First-principles data

Calculations on BaMg2 (C2/c) with BEEF-vdW yield a V/N of 35.8 Å3/atom. Measurements on BaMg2 (P63/mmc) find a volume of 34.04 Å³/atom (293 K, diffraction). Calculations on W2Ru5Co (Amm2) with DFT-r2SCAN yield a V/N of 13.6 Å3/atom. With HSE06+BSE, we obtain for CaC4O4 (I4_1/amd) a binding energy of the lowest zero-momentum exciton of 2.646 eV, an excitation energy of the lowest-lying bright excitonic state of 4.462 eV and a refractive index n at 589 nm with electron-hole interaction of 1.814. With DFT-PBEsol, we obtain for YRu (P6_3/mmc) (remark: without LO-TO splitting) a maximum zone-center phonon frequency (no LO-TO splitting) of 316 cm-1. Calculations on Pb2SnZnSe4 (P4/mmm) (same cell size and shape as Pb2SnZnS4) with DFT-r2SCAN yield an average DOS within approximately ±0.2 eV of the Fermi level of 0.069 states/eV per atom. Calculations on B5P2AsSb2 (Imm2) with PET-OMAD-S (machine-learned potential) (remark: without LO-TO splitting) yield a maximum zone-center phonon frequency (no LO-TO splitting) of 712 cm-1. Calculations on C6F6 (P2_1/c) with r²SCAN+D3(BJ)-ATM yield a heat of formation of -0.96 eV/atom. With PBEsol+SOC, we obtain for MnBr2 (C2/m) a net magnetic moment μ of 0.00 Bohr magnetons per atom. With CAM-B3LYP, we obtain for ordered Cu2Zn0.5Cd0.5GeSSe3 (Cm) (at a pressure of 4.5 GPa) a theoretical minimum direct band gap of 3.917 eV. Calculations on Mg2SnZnO4 (P2/m) with DFT (LDA) (remark: doubtful: it includes the strain energy of another functional's geometry) yield a heat of formation of -2.00 eV/atom. Calculations on CaInNO (Pca2_1) with DFT-r2SCAN yield a V/N of 16.8 Å3/atom. With DFT-r2SCAN, we obtain for Sr2Ca2Bi2Se (I4/mmm) (at a pressure of 1 GPa) a volumetric strain of -2.635 %. With MS-PBEl, we obtain for C24H16F4I2N2 (P-1) (-1.2% uniaxial strain along [010]) (remark: doubtful: the cells may differ in a second way, such as a distortion that only some of them made, so their differences needn't come from the stated change) a theoretical minimum direct band gap of 3.637 eV. With HISS, we obtain for MgNi2 (Pnma) (same cell size and shape as MgPd2) an average DOS within approximately ±0.4 eV of the Fermi level of 0.298 states/eV per atom, a spin polarization near EF of -15.72 % and a largest atomic spin magnetic moment of 0.987 μ_B. With DFT-PBEsol, we obtain for ordered Mg0.2Cd0.6Zn0.2S0.6Se0.4 (P1) (P1 atomic arrangement with 47% mixed pairs) (remark: doubtful: it relaxed to a cell whose proportions differ from the given one's by over 8%) a V/N of 24.3 Å3/atom. Calculations on PtNi4 (I4/mmm) with TASK yield a net magnetic moment μ of 0.66 Bohr magnetons per atom. With DFT-PBEsol, we obtain for NaCrSe2 (P-3m1) (at a pressure of 3 GPa) a net magnetic moment μ of 0.75 Bohr magnetons per atom. In experiments on NaCrSe2 (R-3m) at ambient pressure, the saturation moment per atom is 0.75 μB (single crystal, in a saturating field, 2 K, SQUID magnetometry). With DFT-PBEsol, we obtain for scheelite-type YVO4 (at a pressure of 6 GPa) a theoretical band gap Eg of 2.74 eV. As measured, YVO4 (I41/amd) has an optical gap of 3.78 eV (at an unstated temperature, by optical absorption, on a single crystal). With SevenNet-0 (machine-learned potential), we obtain for ordered SrMg0.25Zn0.75Ge (Imm2) a heat of formation of -0.52 eV/atom. Calculations on PdTeI2 (P2_1/m) with r²SCAN+D3(BJ) (remark: doubtful: this method may have relaxed the cell to another structure than the given one) yield an average DOS within approximately ±0.2 eV of the Fermi level of 0.071 states/eV per atom. With DFT-PBEsol, we obtain for PuSi (Pnma) a V/N of 20.9 Å3/atom. As measured, it has a volume of 21.85 Å³/atom (diffraction). With DFT-HSE06, we obtain for Ca3SeTe2 (P-3m1) (same cell size and shape as Ca3STe2) a Debye temperature ΘD from the average sound velocity of 285.9 K. With rMS-RPBEl, we obtain for Pb3RuFe2O9 (P4/mmm) (remark: doubtful: the cells may be in different spin or electronic states, so their differences needn't come from the stated change) an average DOS within approximately ±0.4 eV of the Fermi level of 0.375 states/eV per atom, a spin polarization near EF of 6.14 % and a largest atomic spin magnetic moment of 3.459 μ_B. With DFT-PBEsol, we obtain for Nb5Mn (Cmmm) a V/N of 16.3 Å3/atom.